Simulation summary

At the r²SCAN level, HfFeRhGa in F-43m shows a d(log moment)/d(log volume) of 6.01 and a bulk modulus (K) of 173 GPa.
According to r2SCAN+rVV10, C9H3BCl4F2N2 in P-1 has an average atomic basin volume of carbon from Bader analysis of 9.4 Å3, an average atomic basin volume of hydrogen from Bader analysis of 6.2 Å3, an average atomic basin volume of boron from Bader analysis of 1.2 Å3, an average atomic basin volume of nitrogen from Bader analysis of 11.8 Å3, an average atomic basin volume of chlorine from Bader analysis of 29.4 Å3 and an average atomic basin volume of fluorine from Bader analysis of 16.1 Å3.
According to r²SCAN, BaNd2CoS5 in I4/mcm has an occupied S 3p band center relative to the valence band maximum of -2.48 eV.
At the r²SCAN level, Sc4Hf3O12 in P-1 shows a hole mass m_h at 18 degrees from [111] of 3.2 m_e, a hole mass m_h at 9 degrees from [11−1] of 4.7 m_e and a hole mass m_h at 7 degrees from [1−10] of 5.7 m_e.
At the r²SCAN level, MnFeNiSn in F-43m shows a net magnetization of 1.2 μ_B/atom. In the lab, MnFeNiSn (alloy, disordered quaternary Heusler, F-43m) shows a saturation moment per atom of 1.045 μB (magnetisation).
At the r²SCAN level, Sc2MgCoC in P4/mmm shows a bulk resistivity times mean free path along the axis where the product is largest of 65.6 ×10⁻¹⁶ Ω m².
According to HSE06, Ag5Co2F12 in C2/m has a calculated bandgap of 1.6 eV.
At the r²SCAN level, Pd5Pt2Au in C2/m shows a g(E_F) of 1.42 per eV per atom.
At the r²SCAN level, Mn3Ni9Ga4 in P4/mmm shows a g(E_F) of 0.37 per eV per atom.
At the r²SCAN level, BaAg5 in P6/mmm shows a L* (CIELAB colour) of 88, an a* value of -1, a CIELAB b* of 7 and a metric chroma C*_ab of 7.
At the r²SCAN level, LiAg2CdCl6 in R3 shows an enthalpy of formation of -1.1 eV atom⁻¹.
According to r²SCAN, V3CrIn2C2 in P3m1 has an enthalpy of formation of -0.3 eV atom⁻¹.
According to r²SCAN, Hf4AlC2N in P63/mmc has a g(E_F) of 0.37 per eV per atom.
According to r²SCAN, Pd4Bi in Imma has a bulk resistivity times mean free path along the axis where the product is largest of 22.1 ×10⁻¹⁶ Ω m².
At the r²SCAN level, La4Ir2S in C2/m shows an absorptive part of the interband relative permittivity at 3 eV of 14 and an absorptive part of the interband relative permittivity at 5 eV of 7.8.
At the r²SCAN level, CsK3Sb2O5 in Cm shows a 5p orbital population per Cs atom (occupied states) of 5.9, an occupied Cs 5p band center relative to the valence band maximum of -7.54 eV, a 3p orbital population per K atom (occupied states) of 6.0, an occupied K 3p band center relative to the valence band maximum of -12.60 eV, a 5s orbital population per Sb atom (occupied states) of 1.3 and an occupied Sb 5s band center relative to the valence band maximum of -6.26 eV.
At the r2SCAN shifted to the HSE06 gap + spin-orbit coupling level, CaBiTaO5 in Pbca shows an index of refraction along a at a wavelength of 589 nm of 2.19, a refractive index for 589 nm light polarised parallel to the b-axis of 2.19 and a refractive index along the c axis at 589 nm of 2.15.
According to r2SCAN+rVV10, La6Au2NS in P21/c has a plasma energy of 1.77 eV, a v_F,rms of 2.05 ×10⁵ m/s, a λ × ρ_0 of 34.8 ×10⁻¹⁶ Ω m², a lowest plasma frequency ω_p of 1.59 eV, a largest principal value of ω_p of 1.88 eV and a ρλ along the most favorable axis of 31.0 ×10⁻¹⁶ Ω m².
According to r²SCAN, Na2SbB3O8 in P21/c has an E_hull of 1 meV/atom, a cohesive energy of 5.57 eV atom⁻¹, a ρ of 3.53 g/cm^3 and an E_form (SOC) of -2.282 eV atom⁻¹.
According to r²SCAN, La2PdAg3Sn4 in P-4m2 has a minimum Ag–Sn interatomic distance of 2.66 Å, a minimum Pd–Sn interatomic distance of 2.71 Å and a minimum La–Sn interatomic distance of 3.51 Å.
According to r2SCAN+rVV10, Rb2LiAmBr6 in Fm-3m has an atomic volume of 33 Å³/atom.
At the r²SCAN level, RbHP2O6 in C2/c shows an average atomic basin volume of rubidium from Bader analysis of 27.6 Å3, an average atomic basin volume of hydrogen from Bader analysis of 1.1 Å3, an average atomic basin volume of phosphorus from Bader analysis of 3.0 Å3 and an average atomic basin volume of oxygen from Bader analysis of 17.4 Å3.
According to r2SCAN+rVV10, BiInSe2 in C2/m has a shear modulus G of 12.1 GPa, a modulus of elasticity of 33.1 GPa, a Poisson coefficient of 0.36, a ρ of 6.63 g/cm^3, a bulk modulus (K) of 37.3 GPa and a universal elastic anisotropy index of 13.
At the r2SCAN + spin-orbit coupling level, C2H7Cl2MnNO2 in C2/c shows a magnetocrystalline anisotropy K of 0.069 MJ/m³ and a magnetocrystalline anisotropy energy of 0.072 meV per magnetic atom.